{"compound": "trigonal TaPt2SSe5", "space_group": "P3m1", "method": "HSE06+D3(BJ)", "density of states within about 0.4 eV of the Fermi energy [states/eV per atom]": 0.173}
{"compound": "HfPd5Al", "space_group": "P4/mmm", "system": "Au substituting for Pd (12-fold site), 1 in 20", "method": "WC", "remark": "doubtful: it includes the strain energy of another functional's geometry", "substitution energy E_sub [eV]": 0.37}
{"compound": "tetragonal Fe2TlSe2", "space_group": "I4/mmm", "system": "substitutional Co on the Fe site, 1 of 10 replaced", "method": "r²SCAN", "net spin magnetisation per cell [μ_B]": 33.99, "largest single-site spin moment (m_max) [μ_B]": 3.289}
{"compound": "orthorhombic RbAgO2(100) surface", "space_group": "Cmcm", "system": "4.6 Å slab", "method": "HSE06", "theoretical smallest direct gap [eV]": 3.191}
{"compound": "tetragonal Rh2AgAu3Zn6", "space_group": "I4mm", "method": "AM05", "remark": "doubtful: it includes the strain energy of another functional's geometry", "formation energy [eV per atom]": -0.31}
{"compound": "monoclinic Zr2TiS4Se2", "space_group": "Cm", "method": "LDA", "remark": "doubtful: the gap is so narrow that the bands may be inverted", "harmonic average of the effective mass of holes over crystal directions [m_e]": 0.246}
{"compound": "TiFeTe", "space_group": "F-43m", "method": "CAM-B3LYP", "theoretical largest gap near EF [eV]": 4.499, "theoretical HOMO-LUMO gap [eV]": 4.499}
{"compound": "hcp Sn(11-20) surface", "space_group": "P63/mmc", "system": "10.1 Å slab", "method": "HSE03+SOC", "theoretical bandgap energy [eV]": 0.00, "experimental value": "bulk Sn (Fd-3m): band gap 0 eV (at an unstated temperature)"}
{"compound": "SrMgAg5", "system": "thin film exposing the (100) face, ~7 Å thick, outermost Ag replaced by Li", "method": "HSE06", "density of states within about 0.2 eV of the Fermi energy [states/eV per atom]": 0.419}
{"compound": "InSbSe3", "space_group": "Pnma", "system": "(100) surface, 5.0 Å film", "method": "LDA", "ionization potential [eV]": 5.31}
{"compound": "trigonal Hf2VN3", "space_group": "P-3m1", "method": "GGA-PBEsol", "remark": "doubtful", "density of states within about 0.4 eV of the Fermi energy [states/eV per atom]": 0.536}
{"compound": "orthorhombic TaMn2B4", "space_group": "Immm", "method": "GGA-PBEsol", "total magnetic moment per atom [μB/atom]": 0.53}